First-principles data

PBEsol predicts that Ga3Li (Pm-3m, no. 221) (remark: doubtful) has an average Fermi velocity of 12.39 10⁵ m/s.
Experiment gives unstrained CdCl2 (R-3m) a volume of 24.94 Å³/atom (diffraction). LDA predicts that CdCl2 (R-3m, no. 166) (uniaxially strained by -1% along [11-20]) has a V/N of 23 Å³/atom.
PBEsol predicts that a nanosheet of WS2 (strained +1% along both in-plane axes) has an electron affinity (EA) of 4.0 eV.
HSE06 predicts that ordered Ca0.5Sr0.5TiO3 (P4mm, no. 99) has a computed band gap of 3.3 eV.
PBEsol gives PbSi2Ge3 (I-4m2, no. 119) (remark: doubtful) an average DOS within approximately ±0.2 eV of the Fermi level of 0.072 states/eV per atom.
WC predicts that Sc2BN3 (P3m1) has an electron effective mass of 0.29 mₑ.
PBEsol gives ScBi2GaO6 (R-3, no. 148) (-3% (0001) biaxial strain, out-of-plane dimension fixed) an average nearest-neighbor distance of 2.037 Å, a minimum first-shell coordination distance d_min of O of 1.950 Å and a maximum first-shell bond length around oxygen of 2.049 Å.
SCAN predicts that CuAl3 (I4/mmm, no. 139) has an average DOS within approximately ±0.2 eV of the Fermi level of 0.336 states/eV per atom and an average Fermi velocity of 13.06 10⁵ m/s.
r2SCAN predicts that Sc2InN3 (P-3m1) (-1% uniaxial strain along [0001]) has a cell parameter a of 3.238 Å, a c of 7.742 Å, a D_calc of 5.827 g/cm3, an average nearest-neighbor distance of 2.256 Å, a minimum first-shell coordination distance d_min of Sc of 2.240 Å and a maximum first-shell bond length around scandium of 2.268 Å.
SevenNet-l3i5 (machine-learned potential) gives GaTaCGe (R3m, no. 160) a V/N of 17 Å³/atom.
r2SCAN predicts that ordered Sn0.5Si0.5O2 (Cc, no. 9) (uniaxially strained by -0.5% along [100]) (remark: doubtful) has a hole effective mass (harmonic mean over directions) of 5.284 mₑ.
PBE predicts that CaRu2P2 (I4/mmm, no. 139) (remark: doubtful: it includes the strain energy of another functional's geometry) has a formation energy of -0.9 eV atom⁻¹.
When PbF2 (Fm-3m) is measured, the formation enthalpy is -675.99 kJ/mol (beta, 298.15 K). PBE gives PbF2 (Fm-3m, no. 225) (initial structure: Aea2 (No. 41)) (remark: doubtful: it includes the strain energy of another functional's geometry) a formation energy of -2.4 eV atom⁻¹.
PBEsol gives Cu2Co5Ni (P4/mmm, no. 123) a formation energy of 0.1 eV atom⁻¹.
LDA gives BaZrO2I2 (P4mm, no. 99) a computed band gap of 0.9 eV.
HSE06@PBE gives ordered Zn0.5Hg0.5I2 (P-4m2, no. 115) (uniaxially strained by -0.8% along [100]) a computed band gap of 2.5 eV.
rSCAN predicts that YCl3 (P63/m, no. 176) (at p = 2 GPa) (remark: doubtful) has a hole effective mass (harmonic mean over directions) of 2.036 mₑ.
PBEsol gives Ba2TiPbO6 (P4/mmm) a cell parameter a of 4.149 Å, a c of 8.248 Å, a D_calc of 7.318 g/cm3, an average nearest-neighbor distance of 2.180 Å, a minimum first-shell coordination distance d_min of Pb of 2.074 Å and a maximum first-shell bond length around lead of 2.212 Å.
PBEsol predicts that FeSi-type RuSi has a V/N of 13 Å³/atom.
RPBE predicts that Mn2OTe (P3m1, no. 156) has an average DOS within approximately ±0.2 eV of the Fermi level of 0.592 states/eV per atom, an average Fermi velocity of 2.839 10⁵ m/s, a spin polarization around the Fermi energy of -41.91 % and a largest on-site spin moment of 4.282 Bohr magnetons.
PET-OMat-S (machine-learned potential) predicts that NbSiC2 (P63mc, no. 186) (uniaxially strained by -1.6% along [11-20]) has a V/N of 12 Å³/atom.
PBE predicts that Pt6CoSi (P4/mmm) (at 1.5 GPa) has an average DOS within approximately ±0.2 eV of the Fermi level of 1.019 states/eV per atom, a spin polarization around the Fermi energy of -34.87 % and a largest on-site spin moment of 2.175 Bohr magnetons.
PBEsol gives a nanosheet of CuS a work function Φ of 5.8 eV.
In experiments on unstrained MnTe (hexagonal NiAs type, P63/mmc), the ordered moment is 4.8 μB (for Mn, neutron diffraction). LDA gives MnTe (P63/mmc, no. 194) (+1.5% (11-20) biaxial strain, out-of-plane dimension fixed) an average DOS within approximately ±0.2 eV of the Fermi level of 0.452 states/eV per atom, an average Fermi velocity of 2.893 10⁵ m/s and a largest on-site spin moment of 3.592 Bohr magnetons.